{"formula": "orthorhombic MoWNb₂S₈", "sg": "#25", "case": "Se_S (next to 1 Nb and 2 W), 1 in every 16 substituted", "xc": "PBE+D3(BJ)", "D(E) averaged from about 0.4 eV below to about 0.4 eV above EF [states/eV per atom]": 0.436}
{"formula": "trigonal Mo₃WN₄", "sg": "#164", "xc": "revTPSS", "D(E) averaged from about 0.4 eV below to about 0.4 eV above EF [states/eV per atom]": 0.400}
{"formula": "B20 MnSi", "sg": "#198", "case": "Si_Mn⁰, 32 atoms per supercell", "xc": "LDA", "D(E) averaged from about 0.4 eV below to about 0.4 eV above EF [states/eV per atom]": 0.862, "spin polarisation near the Fermi level [%]": -12.04, "net μ_spin per cell [μB]": 9.685, "maximum local spin moment [μB]": 0.722}
{"formula": "ZrTe2", "sg": "P-3m1", "case": "neutral Te interstitial, 27-atom cell", "xc": "PBE+D3(BJ)", "D(E) averaged from about 0.4 eV below to about 0.4 eV above EF [states/eV per atom]": 0.474}
{"formula": "CaF2-type NiSi₂", "case": "Fe_Ni, 1 in every 16 substituted", "xc": "AM05", "remark": "doubtful", "D(E) averaged from about 0.4 eV below to about 0.4 eV above EF [states/eV per atom]": 0.292}
{"formula": "monoclinic SnNbS₄", "sg": "#10", "case": "V_S⁰ (next to 2 Nb and 1 Sn), 24 atoms per supercell", "xc": "PBE+D3(BJ)", "D(E) averaged from about 0.4 eV below to about 0.4 eV above EF [states/eV per atom]": 0.341}
{"formula": "orthorhombic W₂Ta₂CN₃", "sg": "#35", "xc": "LDA", "D(E) averaged from about 0.4 eV below to about 0.4 eV above EF [states/eV per atom]": 0.239}
{"formula": "WMoSi4", "sg": "P4/mmm", "xc": "optB88-vdW", "D(E) averaged from about 0.4 eV below to about 0.4 eV above EF [states/eV per atom]": 0.137}
{"formula": "1T-TaS₂", "sg": "#164", "case": "Sc_Ta, 11.1% Sc-doped", "xc": "vdW-DF2", "D(E) averaged from about 0.4 eV below to about 0.4 eV above EF [states/eV per atom]": 0.514}
{"formula": "trigonal AuInSb₂", "sg": "#156", "xc": "PBEsol", "D(E) averaged from about 0.4 eV below to about 0.4 eV above EF [states/eV per atom]": 0.558}
{"formula": "orthorhombic Co₂Hf₃Si₃", "sg": "#63", "xc": "LDA", "D(E) averaged from about 0.4 eV below to about 0.4 eV above EF [states/eV per atom]": 0.723}
{"formula": "monoclinic GeSi₂C₂Sn", "sg": "#8", "xc": "AM05", "D(E) averaged from about 0.4 eV below to about 0.4 eV above EF [states/eV per atom]": 0.232}
{"formula": "Nb3Te4", "sg": "P63/m", "xc": "SCAN", "D(E) averaged from about 0.4 eV below to about 0.4 eV above EF [states/eV per atom]": 0.392}
{"formula": "monoclinic TiHfC₂", "sg": "#12", "xc": "PBEsol", "D(E) averaged from about 0.4 eV below to about 0.4 eV above EF [states/eV per atom]": 0.161}
{"formula": "rhombohedral Cu₃InO₂", "sg": "#166", "xc": "PBEsol", "D(E) averaged from about 0.4 eV below to about 0.4 eV above EF [states/eV per atom]": 0.112}
{"formula": "Pt2CuAl6", "sg": "P-3m1", "case": "neutral Pt-on-Al antisite (next to 6 Al, 3 Cu and 1 Pt), 36-atom cell", "xc": "SCAN", "D(E) averaged from about 0.4 eV below to about 0.4 eV above EF [states/eV per atom]": 0.345}
{"formula": "trigonal Nb₂TiTaC₂", "sg": "#156", "case": "W_Ti (site 1 of 2), 16.7% W-doped", "xc": "PBEsol", "D(E) averaged from about 0.4 eV below to about 0.4 eV above EF [states/eV per atom]": 0.539}
{"formula": "NaCl-type YSe", "xc": "PBE", "D(E) averaged from about 0.4 eV below to about 0.4 eV above EF [states/eV per atom]": 0.502}
{"formula": "trigonal MoNbTi₂N₄", "sg": "#164", "case": "Mo_Nb⁰, 32 atoms per supercell", "xc": "PBEsol", "D(E) averaged from about 0.4 eV below to about 0.4 eV above EF [states/eV per atom]": 0.560}
{"formula": "PdCo2Si6", "sg": "P-3m1", "xc": "r2SCAN", "D(E) averaged from about 0.4 eV below to about 0.4 eV above EF [states/eV per atom]": 0.256}
{"formula": "Ca3LaSn2", "sg": "P-3m1", "xc": "PBE", "D(E) averaged from about 0.4 eV below to about 0.4 eV above EF [states/eV per atom]": 0.545}
{"formula": "trigonal Al₂NAs", "sg": "#156", "xc": "LDA", "D(E) averaged from about 0.4 eV below to about 0.4 eV above EF [states/eV per atom]": 0.103}
{"formula": "orthorhombic MoNb", "sg": "#35", "xc": "PBEsol", "D(E) averaged from about 0.4 eV below to about 0.4 eV above EF [states/eV per atom]": 0.713}
{"formula": "β-Co", "xc": "PBE", "D(E) averaged from about 0.4 eV below to about 0.4 eV above EF [states/eV per atom]": 1.112, "spin polarisation near the Fermi level [%]": -65.76, "maximum local spin moment [μB]": 1.645, "measured": "Co (cubic close-packed (fcc), nanocrystalline, Fm-3m): ordered moment 1.8 μB (film, 21.6 nm, for Co, 300 K, SQUID magnetometry)"}
{"formula": "trigonal Pb₃C₂Ge", "sg": "#156", "case": "B_C (site 2 of 2), 12.5% B-doped", "xc": "PBE+D3", "D(E) averaged from about 0.4 eV below to about 0.4 eV above EF [states/eV per atom]": 0.195}
{"formula": "tetragonal NbTiZrN₃", "sg": "#107", "case": "vanadium atom occupying a Ti lattice site, 1 in every 5 substituted", "xc": "PBEsol", "D(E) averaged from about 0.4 eV below to about 0.4 eV above EF [states/eV per atom]": 0.417}
{"formula": "trigonal Al₃NiPt", "sg": "#156", "case": "Ga_Ni, 1 in every 6 substituted", "xc": "SCAN", "D(E) averaged from about 0.4 eV below to about 0.4 eV above EF [states/eV per atom]": 0.208}
{"formula": "SrRuO3", "sg": "Imma", "case": "Ca substituting for Sr, 1 in 6", "xc": "r2SCAN", "D(E) averaged from about 0.4 eV below to about 0.4 eV above EF [states/eV per atom]": 0.276, "spin polarisation near the Fermi level [%]": -85.47, "net μ_spin per cell [μB]": 12, "maximum local spin moment [μB]": 1.120}
{"formula": "Li2AuGa", "sg": "F-43m", "case": "Pb substituting for Ga, 25% Pb", "xc": "r2SCAN", "D(E) averaged from about 0.4 eV below to about 0.4 eV above EF [states/eV per atom]": 0.262}
{"formula": "hexagonal MoN", "sg": "#194", "xc": "r2SCAN+SOC", "D(E) averaged from about 0.4 eV below to about 0.4 eV above EF [states/eV per atom]": 0.367}
{"formula": "FeCo3PtNi3", "sg": "Pmm2", "xc": "PBEsol", "D(E) averaged from about 0.4 eV below to about 0.4 eV above EF [states/eV per atom]": 1.138, "spin polarisation near the Fermi level [%]": -52.56, "maximum local spin moment [μB]": 2.697}
{"formula": "rhombohedral PtIr", "sg": "#166", "case": "V_Pt⁰, 32 atoms per supercell", "xc": "LDA", "D(E) averaged from about 0.4 eV below to about 0.4 eV above EF [states/eV per atom]": 1.243}